First-principles data

K3TmSb2 [Ibam] was studied in hybrid DFT (HSE06) (remark: 4f levels left out), where its calculated Eg^dir equals 1.66 eV and its calculated fundamental gap including spin–orbit effects equals 1.62 eV.
Cu2Be2GeO5 [P-1] was studied in DFT (r2SCAN), where its calculated Eg^dir equals 1.74 eV.
Within hybrid DFT (HSE06), Fe3ReO8 [P1] is found to have a calculated Eg^dir of 2.74 eV, a D_calc of 4.00 g/cm3 and an E_compound − E_competing phases of 112 meV/atom.
MnRuO3(SO4) [P-3] was studied in HSE06+D3, where its calculated Eg^dir equals 1.40 eV and its D_calc equals 4.57 g/cm3.
Cu2SiO4 [I-42m] was studied in hybrid DFT (HSE06), where its calculated Eg^dir equals 3.64 eV.
Within r2SCAN+U, Cu2Co3O5 [P-3m1] is found to have a calculated Eg^dir of 1.38 eV.
Within r2SCAN+U, NiAlTaO6 [P2/c] is found to have a calculated Eg^dir of 2.05 eV.
TcTe3O8 [Ia-3] was studied in DFT (r2SCAN), where its calculated Eg^dir equals 1.86 eV.
Within hybrid DFT (HSE06), K2NaScO3 [Cmme] is found to have a calculated Eg^dir of 4.35 eV.
PaMo3O10 [P6mm] was studied in r2SCAN+U, where its calculated Eg^dir equals 1.59 eV.
Within hybrid DFT (HSE06), SiAs9 [C2/m] is found to have a calculated Eg^dir of 2.04 eV and a calculated fundamental gap including spin–orbit effects of 1.99 eV.
Within r2SCAN+rVV10, CuWNO6 [P-1] is found to have a calculated Eg^dir of 0.97 eV.
Bi2CuInO6 [P2_1/c] was studied in r2SCAN+rVV10, where its calculated Eg^dir equals 0.60 eV.
Within r2SCAN+rVV10, MgGaAt5 [P-1] is found to have a calculated Eg^dir of 1.80 eV.
Within r2SCAN+U, Cr(BF4)F2 [P-1] is found to have a calculated Eg^dir of 3.71 eV.
Within hybrid DFT (HSE06), Al2WO6 [P321] is found to have a calculated Eg^dir of 4.05 eV and a calculated fundamental gap including spin–orbit effects of 4.01 eV.
LiAlB4C4 [P6_3mc] was studied in hybrid DFT (HSE06), where its calculated Eg^dir equals 1.92 eV.
Within hybrid DFT (HSE06), Y2ScO3N [R3m] is found to have a calculated Eg^dir of 4.07 eV.
Within r2SCAN+U, CoGa2O5 [C2/m] is found to have a calculated Eg^dir of 1.46 eV.
La2Sn2O5 [Pnma] was studied in r2SCAN+rVV10, where its calculated Eg^dir equals 2.00 eV.
Within DFT (r2SCAN), Al2Ge3N4 [P21] is found to have a calculated Eg^dir of 2.19 eV.
Li8AsCl5 [C2/m] was studied in hybrid DFT (HSE06), where its calculated Eg^dir equals 4.01 eV and its calculated fundamental gap including spin–orbit effects equals 3.94 eV.
Within hybrid DFT (HSE06), NiMo2O6 [Pbcn] is found to have a calculated Eg^dir of 1.40 eV and a D_calc of 5.92 g/cm3.
As measured, AlN (F-43m) has a smallest direct gap of 5.93 eV (film, spectroscopic ellipsometry). layered hexagonal aluminium nitride was studied in hybrid DFT (HSE06), where its calculated Eg^dir equals 4.74 eV.